{"compound": "cubic Rb2NbCl6", "space_group": "Fm-3m", "system": "substitutional tantalum impurity at the niobium site, 1 out of 4", "method": "DFT-LDA", "density of states within about 0.4 eV of the Fermi level [states/eV per atom]": 0.771}
{"compound": "BeGaAlSe4", "space_group": "I-4", "system": "Pb substituting for Al, 1 in 8", "method": "LMBJ", "remark": "doubtful", "net spin moment of the cell [μB]": 1}
{"compound": "orthorhombic La2NiO4", "space_group": "Cmce", "observed": "ordered moment 1.7 μB (for Ni, roughly, by neutron diffraction)", "method": "HSE06 hybrid DFT", "remark": "doubtful: it relaxed to a cell whose proportions differ from the given one's by over 8%", "density of states within about 0.4 eV of the Fermi level [states/eV per atom]": 0.000, "largest spin moment on one atom [μB]": 1.725}
{"compound": "hexagonal CaSb", "space_group": "P6_3/mmc", "method": "revTPSS", "calculated gap between filled and empty levels [eV]": 0.000}
{"compound": "tetragonal Sc5Ru4Au", "space_group": "P4/mmm", "method": "GGA-PBEsol", "density of states within about 0.2 eV of the Fermi level [states/eV per atom]": 0.575, "shear modulus (Hill average) [GPa]": 60.61, "Young's modulus (Hill average) [GPa]": 159.7, "elastic constant C11 [GPa]": 260.1, "elastic constant C12 [GPa]": 87.43, "elastic constant C13 [GPa]": 96.89}
{"compound": "trigonal HfW2O8", "space_group": "P-3m1", "system": "sheet, number of layers: 2", "method": "TASK", "ionization potential [eV]": 9.56}
{"compound": "filled skutterudite LaRu4As12", "space_group": "Im-3", "system": "substitutional lead impurity at the arsenic site, 1 out of 24", "method": "r2SCAN meta-GGA", "density of states within about 0.4 eV of the Fermi level [states/eV per atom]": 0.365}
{"compound": "monoclinic InGa2Sb3", "space_group": "C2", "system": "substitutional aluminum impurity at the indium site, 1 out of 6", "method": "GGA-PBEsol", "density of states within about 0.4 eV of the Fermi level [states/eV per atom]": 0.381}
{"compound": "orthorhombic Zr2CuGe4", "space_group": "Cmcm", "system": "(0 0 1) slab, 7.5 Å slab", "method": "r2SCAN meta-GGA", "density of states within about 0.2 eV of the Fermi level [states/eV per atom]": 0.422}
{"compound": "tetragonal Sc3TiIr4", "space_group": "P4/mmm", "method": "PET-MAD-S 1.6 (machine-learned potential)", "elastic constant C44 [GPa]": 80.36, "Poisson's ratio (Hill average)": 0.330, "longitudinal speed of sound in a polycrystal [km/s]": 4.554, "transverse speed of sound in a polycrystal [km/s]": 2.293, "elastic Debye temperature [K]": 302.1}
{"compound": "orthorhombic TaCuGe", "space_group": "Pnma", "system": "(0 0 1) slab, 7.4 Å slab", "method": "GGA-PBEsol", "work function [eV]": 4.28}
{"compound": "tetragonal Mg3Ag4Al", "space_group": "I4/mmm", "method": "HSE06 hybrid DFT", "density of states within about 0.4 eV of the Fermi level [states/eV per atom]": 0.203, "shear modulus (Hill average) [GPa]": 39.15, "Young's modulus (Hill average) [GPa]": 99.56, "elastic constant C11 [GPa]": 142.5, "elastic constant C12 [GPa]": 18.70, "elastic constant C13 [GPa]": 58.40}